At the r²SCAN level, magnesium at the manganese position in full-Heusler MnCo2Al (on 1 of 8 sublattice sites) shows a N(E) within ~0.4 eV of EF of 0.775 states/eV per atom, a degree of spin polarisation around EF of 18.21 %, a cell spin magnetic moment of 29.1 μB and a largest local spin magnetic moment μ_spin of 3.045 μB.

According to HSE06, hafnium at the scandium position (14-fold site) in orthorhombic Sc3GeN (Cmcm) (on 1 of 18 sublattice sites) has a N(E) within ~0.4 eV of EF of 0.429 states/eV per atom.

At the r²SCAN level, a neutral vacancy on the oxygen sublattice in cubic MgLa3O (Pm-3m) (40 atoms per supercell) shows a N(E) within ~0.4 eV of EF of 0.916 states/eV per atom.

At the PBEsol level, V substituting for Ir (site 2 of 2) in TaIr (Pmma) (16.7% V) shows a N(E) within ~0.4 eV of EF of 0.717 states/eV per atom.

At the r2SCAN+rVV10+SOC level, Ta3Pd7Au2 (I4/mmm) shows a N(E) within ~0.4 eV of EF of 0.454 states/eV per atom.

According to PBEsol, W substituting for Mo in Ta2MoPd (P4/mmm) (1 in 8) has a N(E) within ~0.4 eV of EF of 0.803 states/eV per atom.

At the SOGGA level, WC-type MoC shows a N(E) within ~0.4 eV of EF of 0.234 states/eV per atom.

At the rev-vdW-DF2 level, lead at the indium position in hexagonal Y4InSnC2 (P-6m2) (on 1 of 4 sublattice sites) shows a N(E) within ~0.4 eV of EF of 0.513 states/eV per atom.

At the HSE12s+SOC level, cadmium at the niobium position (3-fold site) in Nb4AlC3 MAX phase (x_Cd = 4.17%) shows a N(E) within ~0.4 eV of EF of 0.231 states/eV per atom.

According to HSE06, calcium at the yttrium position in tetragonal YCuP (I41md) (on 1 of 10 sublattice sites) has a N(E) within ~0.4 eV of EF of 0.318 states/eV per atom.

At the BEEF-vdW level, tetragonal HfTiNbMn3 (I4/mmm) shows a N(E) within ~0.4 eV of EF of 0.993 states/eV per atom, a degree of spin polarisation around EF of -35.83 % and a largest local spin magnetic moment μ_spin of 0.890 μB.

At the rev-vdW-DF2 level, As substituting for Te in Cu2ZnSnSe3Te (Cm) (1 in 4) shows a N(E) within ~0.4 eV of EF of 0.270 states/eV per atom.

At the r2SCAN+SOC level, Si substituting for Pd in A15 V3Pd (Pm-3n) (12.5% Si) shows a N(E) within ~0.4 eV of EF of 1.086 states/eV per atom.

At the optB88-vdW level, a neutral vacancy on the tellurium sublattice (site 2 of 2) in triclinic NbW2S4Te2 (P1) (36 atoms per supercell) shows a N(E) within ~0.4 eV of EF of 0.398 states/eV per atom.

At the r2SCAN+D3(BJ) level, rhombohedral CuInTe2 (R3m) shows a N(E) within ~0.4 eV of EF of 0.126 states/eV per atom.

According to PBEsol, N substituting for O in CuAuO2 (P63/mmc) (1 in 16) has a N(E) within ~0.4 eV of EF of 0.689 states/eV per atom, a degree of spin polarisation around EF of 2.78 %, a cell spin magnetic moment of 5.539 μB and a largest local spin magnetic moment μ_spin of 0.607 μB.

At the MS-B86bl level, trigonal Mg3IrZn8 (P3m1) shows a N(E) within ~0.4 eV of EF of 0.266 states/eV per atom.

At the PBEsol level, monoclinic FeNi2B2 (C2/m) shows a N(E) within ~0.4 eV of EF of 0.597 states/eV per atom, a degree of spin polarisation around EF of -28.94 %, a largest local spin magnetic moment μ_spin of 1.702 μB and an energy of mixing ΔE_mix (reference states: Fe3B2 and Ni3B2, both in space group Immm) of 101.0 meV/atom.

At the LDA level, a neutral scandium-on-zinc antisite in cubic Sc3ZnO (Pm-3m) (40 atoms per supercell) shows a N(E) within ~0.4 eV of EF of 0.709 states/eV per atom.

According to HSE03, rhombohedral Sc8As3Te4S (R-3m) has a N(E) within ~0.4 eV of EF of 0.399 states/eV per atom.

According to HSE06, silver at the ruthenium position in rhombohedral CaRuGa2 (R-3m) (on 1 of 8 sublattice sites) has a N(E) within ~0.4 eV of EF of 0.347 states/eV per atom.

At the PBEsol level, Mg substituting for Mo in VMoO5 (P4/n) (1 in 4) shows a N(E) within ~0.4 eV of EF of 0.000 states/eV per atom, a cell spin magnetic moment of 0.000 μB and a largest local spin magnetic moment μ_spin of 0.000 μB.

According to rMS-RPBEl, hexagonal CePd2Al3 (P6/mmm) has a N(E) within ~0.4 eV of EF of 1.075 states/eV per atom, a degree of spin polarisation around EF of 50.76 % and a largest local spin magnetic moment μ_spin of 0.650 μB. Experiment gives CePd2Al3 (P6/mmm) an ordered moment of 0.47 μB (for Ce, at a low temperature, by neutron diffraction, on an annealed polycrystal).

According to r²SCAN, oxygen at the carbon position in tetragonal Mn3GeC (I4/mcm) (on 1 of 8 sublattice sites) has a N(E) within ~0.4 eV of EF of 0.482 states/eV per atom, a degree of spin polarisation around EF of -7.91 %, a cell spin magnetic moment of 62.88 μB and a largest local spin magnetic moment μ_spin of 3.322 μB.